Calculated properties

DFT (PBEsol) predicts that epsilon-dititanium nitride (P4$_2$/mnm, #136) (+2.4% isotropic strain within the (001) plane) has a lattice strain Δd/d$_0$ of the (001) planes of -1.045 %.
WC gives fcc calcium a mean atomic volume of 39.6 A^3/atom. As measured, Ca (Fm-3m) has a volume of 43.93 Å³/atom (298 K, diffraction).
PET-OMat-S+D3(BJ) (machine-learned potential) predicts that ZnO (F-43m) has a mean atomic volume of 12.1 A^3/atom. Experiment gives ZnO (P63mc) a volume of 11.90 Å³/atom (293 K, diffraction).
DFT (r2SCAN) gives zinc-blende ZnSe (F-43m) (-0.8% uniaxial strain along [001]) a calculated E$_g$^dir of 1.935 eV. Experimentally, unstrained ZnSe (F-43m) has a band gap of 2.7 eV (bulk).
DFT (PBEsol) predicts that VMoN2 (Pmm2) has an electronic DOS in a window of about ±0.2 eV centered on the Fermi energy of 0.466 states/eV per atom, an average electron speed at the Fermi level of 3.968 10⁵ m/s, a VRH shear modulus G of 242.9 GPa, a Hill-averaged Young's modulus of 597.5 GPa, an intraband plasma frequency ω$_p$ (isotropic average) of 5.037 eV and an orientation-averaged ρλ product of 8.648 10⁻¹⁶ Ω m².
DFT (PBEsol) gives B20 iron monosilicide (under 16 GPa) (remark: doubtful: the gap is so narrow that the bands may be crossed or inverted) a calculated E$_g$^dir of 0.149 eV. Experimentally, FeSi (P213) at ambient pressure has a smallest direct gap of 0.08 eV (single crystal, 4.2 K, infrared reflectivity and THz spectroscopy).
PET-OMAD-S (machine-learned potential) predicts that tetragonal ordered TiPtGe$_{0.5}$Si$_{0.5}$ (P-4m2, #115) (shear strain of +6.75% between the [001] and [110] directions) has a directionally averaged lattice thermal conductivity κ$_L$ at 300 K of 20.30 W/mK, a κ$_L$ perpendicular to c at 300 K of 20.67 W/mK, a κ$_{ph}$ ∥ c at 300 K of 19.58 W/mK and a lattice thermal conductivity (κ$_{xx}$ + κ$_{yy}$ + κ$_{zz}$)/3 at 300 K with one isotope per element of 20.76 W/mK.
DFT (PBEsol) gives D022-TiGa$_3$ (-0.5% isotropic strain within the (001) plane) a lattice strain Δd/d$_0$ of the (001) planes of 0.248 %.
DFT (PBEsol) predicts that trigonal GaAl$_2$P$_2$Sb (P3m1, #156) has a lattice parameter a of 4.016 Å, a c-axis length of 9.866 Å, a ρ$_{calc}$ of 3.705 g/cc, an average nearest-neighbor distance of 2.406 Å, a minimum first-shell distance around P of 2.352 Å and a first-shell P bond distance (max.) of 2.426 Å.
HSE06@PBE predicts that beta-cristobalite silica (I-42d, #122) (under 4 GPa) has a calculated E$_g$^dir of 8.227 eV. In experiments on SiO2 (P42/mnm) at ambient pressure, the optical gap is 8.75 eV (single crystal, 290 K, optical absorption threshold).
DFT (PBEsol) predicts that tetragonal perovskite lead titanate has a mean atomic volume of 12.7 A^3/atom. In experiments on it, the volume is 12.66 Å³/atom (90 K, diffraction).
PET-OMAD-S (machine-learned potential) predicts that trigonal NbVB (P3m1, #156) (remark: doubtful: the cell is unstable against strain in DFT) has a VRH shear modulus G of 76.02 GPa, a Hill-averaged Young's modulus of 199.2 GPa, an elastic modulus C$_{11}$ of 322.3 GPa, an elastic modulus C$_{12}$ of 103.6 GPa, an elastic modulus C$_{13}$ of 100.7 GPa and an elastic modulus C$_{33}$ of 318.8 GPa.